2H-germanium by PET-MAD-S 1.6 (machine-learned potential) (remark: without LO-TO splitting) -> highest zone-center phonon frequency 291 cm⁻¹ [lab value: highest zone-centre phonon = 299 cm⁻¹ (4-layer polytype, powder, Raman)]
trigonal AgPd2AuSn2 (space group #156) by MACE-MPA-0 (machine-learned potential) (remark: without LO-TO splitting) -> highest zone-center phonon frequency 141 cm⁻¹